TaNb₃ [#225], same cell size and shape as TaW₃ | PET-OMat-S (machine-learned potential) (remark: without LO-TO splitting) | highest-frequency Γ mode without LO–TO splitting 249 cm^-1
Be₂HgZn₃S₆ [#156] | MACE-MPA-0+D3(BJ) (machine-learned potential) (remark: without LO-TO splitting) | highest-frequency Γ mode without LO–TO splitting 571 cm^-1
TiRuO₄ [#14], shear strain of +3.38% between the [001] and [010] directions | TPSS | calculated bandgap 0.00 eV
ZrWC₂ [#25] | DFT (r2SCAN) | maximum first-shell bond length around zirconium 2.450 Å
FeCoPtNi [#47], +1.6% equibiaxial strain in (010) | revTPSS | magnetic moment per atom 1.41 μB per atom; vs measured: unstrained FeCoPtNi (alloy, Fm-3m): saturation moment per atom = 1.452 μB (50 K, isothermal magnetization)
HfV₂Si₂ [#57] | DFT (PBE) | cell volume per atom 15.0 Å3/atom
PtNiSi₂ [#26], uniaxially strained by -4.5% along [001], zero transverse strain | PET-OMAD-S (machine-learned potential) | E(ε) − E(0) 27.27 meV atom⁻¹ | applied uniaxial stress (σ > 0 for tension) -15.71 GPa
SrCaZr2O6 [P4/mmm] | DFT (PBE) | calculated bandgap 3.37 eV